DFT results

formula & symmetry & case & theory & result & lab value \\
\hline
GeSnO2 & P4mm & - & rev-vdW-DF2 & unit-cell parameter a 3.724 angstrom; unit-cell parameter c 4.619 angstrom; crystal density 5.790 g/cm³; average nearest-neighbor distance 2.136 angstrom & - \\
HfZr2Nb2N5 & Cm & +3% uniaxial strain along [010] & DFT (PBEsol) & unit-cell parameter a 10.37 angstrom; cell length b 3.251 angstrom; unit-cell parameter c 7.714 angstrom; crystal density 9.027 g/cm³; average nearest-neighbor distance 2.191 angstrom; smallest first-neighbour distance of hafnium 2.158 angstrom & - \\
InGa3O6 & Cm & -0.8% biaxial strain in the (100) plane & DFT (PBEsol) & unit-cell parameter a 11.44 angstrom; cell length b 3.150 angstrom; unit-cell parameter c 6.696 angstrom; crystal density 6.071 g/cm³; average nearest-neighbor distance 1.884 angstrom; smallest first-neighbour distance of gallium 1.789 angstrom & - \\
delta3-molybdenum mononitride & - & - & DFT (PBEsol) & unit-cell parameter a 5.680 angstrom; unit-cell parameter c 5.616 angstrom; crystal density 9.310 g/cm³; average nearest-neighbor distance 2.130 angstrom; smallest first-neighbour distance of molybdenum 2.116 angstrom; largest Mo–ligand distance in the first coordination shell 2.201 angstrom & a = 5.725, c = 5.608 Å (hexagonal, superstructure cell with doubled axes); MoN (phase not stated): density = 9180 kg/m³ \\
Cr₂In & I4/mmm & - & r2SCAN meta-GGA & unit-cell parameter a 3.013 angstrom; unit-cell parameter c 9.472 angstrom; crystal density 8.451 g/cm³; average nearest-neighbor distance 2.523 angstrom; smallest first-neighbour distance of chromium 2.378 angstrom; largest Cr–ligand distance in the first coordination shell 2.378 angstrom & - \\
Cu₄In₃GaO₈ & P2/m & P = 12 GPa & DFT (PBEsol) & unit-cell parameter a 5.405 angstrom; cell length b 3.103 angstrom; unit-cell parameter c 11.46 angstrom; crystal density 6.882 g/cm³; average nearest-neighbor distance 1.869 angstrom; smallest first-neighbour distance of gallium 1.951 angstrom & - \\
NaNi2P2O8 & P21/c & - & PBE+U & unit-cell parameter a 4.956 angstrom; cell length b 10.24 angstrom; unit-cell parameter c 7.613 angstrom; conventional-cell β 128.9 deg & - \\
TaPbS2 & P63/mmc & - & r2SCAN meta-GGA & unit-cell parameter a 3.362 angstrom; unit-cell parameter c 17.87 angstrom; crystal density 8.587 g/cm³; average nearest-neighbor distance 2.590 angstrom & a = 3.32 Å (hexagonal) \\
YInGaN₃ & I4mm & - & DFT (PBE) & unit-cell parameter a 3.381 angstrom; unit-cell parameter c 13.48 angstrom; crystal density 6.802 g/cm³; average nearest-neighbor distance 2.136 angstrom & - \\
ilmenite-type manganese metagermanate & - & +1% strain applied along the [0001] axis & DFT (PBEsol) & unit-cell parameter a 5.008 angstrom; unit-cell parameter c 14.52 angstrom; crystal density 5.545 g/cm³; average nearest-neighbor distance 1.929 angstrom; smallest first-neighbour distance of oxygen 1.892 angstrom; largest O–ligand distance in the first coordination shell 2.078 angstrom & unstrained MnGeO3 (ilmenite, R-3): a = 5.015, c = 14.331 Å; unstrained MnGeO3 (orthopyroxene, Pbca): density = 4.777 g/cm³ (calculated from lattice constants, X-ray diffraction) \\
EuCu₉Zn₂ & P6₃/mmc & - & PBE+U & unit-cell parameter a 5.079 angstrom; unit-cell parameter c 15.74 angstrom & - \\
HCdOCl & P6₃mc & - & DFT (PBE) & unit-cell parameter a 3.730 angstrom; unit-cell parameter c 10.69 angstrom; crystal density 4.251 g/cm³; average nearest-neighbor distance 1.752 angstrom & a = 3.66 Å (Cd(OH)Cl type (C27)) \\
HfO2 & P42/nmc & -2% uniaxial strain along [001] & DFT (PBEsol) & unit-cell parameter a 3.573 angstrom; unit-cell parameter c 5.042 angstrom; crystal density 10.86 g/cm³; average nearest-neighbor distance 2.076 angstrom; smallest first-neighbour distance of hafnium 2.076 angstrom; largest Hf–ligand distance in the first coordination shell 2.076 angstrom & unstrained HfO2 (phase not stated): density = 10.2 g/cm³ \\
Al₅B₂P₇ & Imm2 & biaxially strained by +1.5% in the (001) plane & DFT (PBEsol) & unit-cell parameter a 3.686 angstrom; cell length b 26.11 angstrom; unit-cell parameter c 5.210 angstrom; crystal density 2.473 g/cm³; average nearest-neighbor distance 2.189 angstrom; smallest first-neighbour distance of boron 2.001 angstrom & - \\
Mo₂Ir & Fm3̄m & P = 3 GPa & DFT-LDA & unit-cell parameter a 5.917 angstrom; crystal density 12.32 g/cm³; average nearest-neighbor distance 2.562 angstrom; average nearest-neighbor distance at the 8-coordinate Ir site 2.562 angstrom & - \\
B3 aluminium antimonide & - & -3% strain applied along the [111] axis & DFT (PBE) & unit-cell parameter a 6.198 angstrom; crystal density 4.154 g/cm³; average nearest-neighbor distance 2.659 angstrom; smallest first-neighbour distance of antimony 2.659 angstrom; largest Sb–ligand distance in the first coordination shell 2.692 angstrom; average lateral strain 0.656 % & unstrained AlSb (cubic, F-43m): density = 4.26 g/cm³ (298 K); unstrained AlSb (zincblende, F-43m): a = 6.136 Å (298 K) \\
α-quartz SiO2 & P3221 & +2% uniaxial strain along [11-20] & DFT (PBEsol) & unit-cell parameter a 4.977 angstrom; unit-cell parameter c 5.443 angstrom; crystal density 2.537 g/cm³; average nearest-neighbor distance 1.621 angstrom; smallest first-neighbour distance of silicon 1.620 angstrom; largest Si–ligand distance in the first coordination shell 1.625 angstrom & unstrained SiO2 (α-quartz (low quartz), P3121): density = 2.65 g/cm³; unstrained SiO2 (α-quartz, P3121): a = 4.91, c = 5.41 Å \\
Na₂MgSn & P6₃/mmc & biaxially strained by +1.5% in the (0001) plane & DFT (PBEsol) & unit-cell parameter a 5.095 angstrom; unit-cell parameter c 9.914 angstrom; crystal density 2.816 g/cm³; average nearest-neighbor distance 3.104 angstrom; smallest first-neighbour distance of tin 2.942 angstrom; largest Sn–ligand distance in the first coordination shell 2.942 angstrom & unstrained Na2MgSn (P63/mmc): a = 5.049, c = 10.095 Å (single crystal, single-crystal X-ray diffraction) \\
barium zirconium trisulfide & P6₃/mmc & - & DFT (PBEsol) & unit-cell parameter a 6.763 angstrom; unit-cell parameter c 6.144 angstrom; crystal density 4.431 g/cm³; average nearest-neighbor distance 2.709 angstrom & - \\
LaBCO & Pmmm & +3% strain applied along the [001] axis & DFT (PBEsol) & unit-cell parameter a 3.822 angstrom; cell length b 3.896 angstrom; unit-cell parameter c 12.02 angstrom; crystal density 6.644 g/cm³; average nearest-neighbor distance 2.092 angstrom; smallest first-neighbour distance of lanthanum 2.497 angstrom & Ba2LaCu3O7 (La-123 structure, Pmmm): a = 3.923, c = 11.782 Å (X-ray diffraction, on the paper's own axes) \\
Ge₂ZrTiO₆ & Pmm2 & - & DFT (PBEsol) & unit-cell parameter a 3.855 angstrom; cell length b 7.644 angstrom; unit-cell parameter c 4.439 angstrom; crystal density 4.828 g/cm³; average nearest-neighbor distance 1.944 angstrom & - \\
MnFePt₃Ni₃ & P4̄m2 & biaxially strained by -1.5% in the (001) plane & DFT (PBE) & unit-cell parameter a 3.692 angstrom; unit-cell parameter c 7.680 angstrom; crystal density 13.83 g/cm³; average nearest-neighbor distance 2.594 angstrom; smallest first-neighbour distance of manganese 2.611 angstrom; largest Mn–ligand distance in the first coordination shell 2.744 angstrom & - \\
Nb2GaC MAX phase & P63/mmc & - & DFT (PBEsol) & unit-cell parameter a 3.120 angstrom; unit-cell parameter c 13.45 angstrom; crystal density 7.836 g/cm³; average nearest-neighbor distance 2.329 angstrom & a = 3.13, c = 13.56 Å, density = 7.73 g/cm³ \\
ordered Y₅Ge₁.₅Si₁.₅ & P6̄2m & -0.75% strain applied along the [0001] axis & DFT (PBE) & unit-cell parameter a 8.490 angstrom; unit-cell parameter c 6.357 angstrom; crystal density 4.984 g/cm³; average nearest-neighbor distance 2.953 angstrom; smallest first-neighbour distance of germanium 2.922 angstrom; largest Ge–ligand distance in the first coordination shell 3.656 angstrom & - \\